DFT results

## zinc-blende AlP in F-43m
MS2 results
volume per atom: 20.5 A^3/atom

## awaruite (Ni3Fe)
vdW-DF3-opt2 results
bulk modulus B: 210 GPa

## CdP4 (cadmium tetraphosphide) in P21/c, #14, r2SCAN-optimized structure
an optimally tuned hybrid with spin-orbit coupling results
calculated energy band gap: 0.97 eV
experiment: band gap 0.91 eV

## B2 NiGa in Pm-3m
r2SCAN meta-GGA results
volume per atom: 11.9 A^3/atom
experiment: volume 12.02 Å³/atom (diffraction)

## cubic sodium chlorate
r2SCAN meta-GGA results
lattice constant a: 6.526 Å
experiment: a = 6.576 Å (295 K)

## rocksalt rubidium chloride in Fm-3m, #225
revPBE results
remark: without LO-TO splitting
highest Γ-point phonon frequency: 85 cm-1
experiment: RbCl (Fm-3m): highest zone-centre phonon 118 cm⁻¹ (film, far-infrared transmission)

## BiBa6B3S12 in P21/c, #14
r²SCAN-L results
calculated energy band gap: 2.74 eV

## C15 CaAl2 in Fd-3m
SCAN results
volume per atom: 21.1 A^3/atom
experiment: volume 21.49 Å³/atom (diffraction)

## SrSeO4 (strontium selenate) in P21/c, #14
vdW-DF3-opt2 results
volume per atom: 14.5 A^3/atom
experiment: volume 14.52 Å³/atom (diffraction)

## Mg2Pb in Fm-3m
vdW-DF2 results
volume per atom: 29.6 A^3/atom
experiment: volume 26.62 Å³/atom (diffraction)

## trigonal Te in P3121, on the r2SCAN+rVV10 structure
QSGW results
calculated minimum direct band gap: 0.64 eV
experiment: band gap 0.32 eV (300 K, direct)

## baghdadite (ZrCa3Si2O9)
DFT (PBEsol) results
static relative permittivity: 12.6
experiment: static permittivity 10.6 (ceramic, at microwave frequency)

## rocksalt lanthanum monophosphide
HSE06+D3 results
lattice constant a: 5.957 Å
experiment: a = 6.035 Å (B1)

## rocksalt rubidium fluoride in Fm-3m, #225
BEEF-vdW results
volume per atom: 24.8 A^3/atom
experiment: volume 22.43 Å³/atom (diffraction)

## DyNiSb in F-43m
PBE0 results
volume per atom: 20.9 A^3/atom
experiment: volume 20.92 Å³/atom (diffraction)

## AuCu3-type uranium trialuminide
r²SCAN-L results
ΔEf: -0.42 eV/atom
experiment: formation enthalpy -105.5 kJ/mol (cubic, 298 K)